Simulation summary

| Crystal | Space group | Case | Functional | Result | measured |
|---|---|---|---|---|---|
| Na2CdGe2S6 | Cc | on the r2SCAN structure | G0W0 and the Bethe-Salpeter equation, for the lowest exciton, which may be dark or indirect | calculated optical gap 3.66 eV | - |
| Lu7CsS11 | Cmce | - | optB88-vdW | lattice constant a 15.227 Å; lattice constant b 13.367 Å; lattice constant c 18.785 Å | a = 15.228, b = 13.357, c = 18.777 Å (293 K, diffraction, on the paper's own axes) |